Simulation summary

Task: estimate the PET-OMAD-S (machine-learned potential) result for CsLi2TeCl [I4mm].
Answer: GH 4.79 GPa, VRH Young's modulus 12.82 GPa, C11 36.20 GPa, C12 4.07 GPa, C13 5.64 GPa and C33 19.63 GPa

Task: estimate the PBEsol result for HgOSeY [C2].
Answer: mean distance d_avg of the 4 nearest atoms from the Y site 2.218 Å

Q: What does r2SCAN give for CuAlSe2 (copper aluminum diselenide) [P3m1]?
A: The theoretical density is 4.714 g/cc, the nearest-neighbor distance averaged over all atoms is 2.365 Å, the cell parameter a is 3.947 Å, the c-axis length is 6.486 Å and the mean distance d_avg of the 4 nearest atoms from the Al site is 2.459 Å.
As measured, CuAlSe2 (chalcopyrite, I-42d) has a density of 4.7 g/cm³.

Task: estimate the PBEsol result for Br2Cl2ORbV [C2].
Answer: isotropic aggregate VS 1.091 km/s and θD from the mean sound velocity 119.5 K

Q: What does PBEsol give for Cu4KNb2S8Tl [Pm]?
A: The volume per atom is 22.5 Å³/atom.

Q: What does SevenNet-l3i5 (machine-learned potential) give for ordered GdCuGe0.5Sn0.5 [P-6m2]?
A: The C44 is 40.50 GPa, the Hill-averaged Poisson ratio is 0.307, the speed of sound (longitudinal, polycrystalline) is 3.809 km/s, the isotropic aggregate VS is 2.010 km/s and the θD from the mean sound velocity is 241.7 K.

Q: What does PBEsol give for AlGeN2Ti4 [P-6m2]?
A: The ΔEf is -1.33 eV/atom.

Task: estimate the PET-OMat-S (machine-learned potential) result for Al3PdSr [I4mm] (+3.38% [001]/[110] shear strain).
Answer: minimum optical phonon frequency ω_min at the Γ point (imaginary modes negative) 100.9 cm^-1

Q: What does PBEsol give for B1 barium telluride?
A: The cell parameter a is 6.949 Å, the theoretical density is 5.244 g/cc, the nearest-neighbor distance averaged over all atoms is 3.474 Å, the shortest center-to-vertex distance in the Ba coordination polyhedron is 3.474 Å and the longest Ba bond length in the first coordination shell is 3.474 Å.
Experimentally, it has a = 7.007 Å (experiment) and a density of 5.13 g/cm³ (298 K).

Task: estimate the r2SCAN+rVV10+SOC result for AgCl6CsFrIn [F-43m].
Answer: volume per atom 28.5 Å³/atom

Task: estimate the r2SCAN result for Sc2O3 (scandium oxide) [R-3].
Answer: ΔEf -3.78 eV/atom
Measurements on Sc2O3 (Ia-3) find a formation enthalpy of -1908.7 kJ/mol, or -3.9565 eV/atom (298 K).

Q: What does r2SCAN+rVV10 give for NiPtSb2 [P-3m1]?
A: The calculated electronic band gap is 0.00 eV.

Task: estimate the PBEsol result for B2 CuPd [Pm-3m] (remark: without LO-TO splitting).
Answer: top zone-centre optical mode 223 cm^-1

Task: estimate the PBEsol result for ordered Cd0.8Zn0.2Se [R-3m].
Answer: volume per atom 21.5 Å³/atom

Q: What does PBEsol give for Nb2Ru [I4/mcm]?
A: The minimum optical phonon frequency ω_min at the Γ point (imaginary modes negative) is 77.20 cm^-1.

Q: What does PBEsol give for C3GeSn2 [P3m1] (remark: doubtful)?
A: The mean electronic dielectric constant ε∞ is 9.453 and the polarization-averaged long-wavelength refractive index is 3.075.

Q: What does PBEsol give for Cd2Mg4Se5Te [P1]?
A: The volume per atom is 27.8 Å³/atom.

Task: estimate the DD-PBE0 result for InGa2Al3P6 [Pmm2] (on the lattice of InGa2Al3As6).
Answer: calculated electronic band gap 1.81 eV

Q: What does OFR2 give for C3GeMoTi [P3m1]?
A: The calculated electronic band gap is 0.00 eV.

Task: estimate the r2SCAN result for InNTi2 [R3m].
Answer: density of states within about 0.2 eV of the Fermi energy 0.543 states/eV per atom and average Fermi velocity 2.918 10⁵ m/s

Task: estimate the PBEsol result for BrClFr [C2/m].
Answer: volume per atom 41.8 Å³/atom

Task: estimate the MS0 result for As2SSc3 [P-3m1] (+1.2% biaxial strain parallel to (0001)).
Answer: density of states within about 0.2 eV of the Fermi energy 0.293 states/eV per atom, strain energy Es 2.216 meV per atom and average in-plane stress (tensile positive) 1.996 GPa

Q: What does PBEsol give for Ta4Al3 [P6/mmm]?
A: The intrinsic resistivity at 300 K is 58.0 uOhm cm.

Q: What does LDA give for ordered TaSi1.5Ge0.5C2 [I-4m2] (-3% biaxial strain parallel to (110))?
A: The density of states within about 0.2 eV of the Fermi energy is 0.535 states/eV per atom.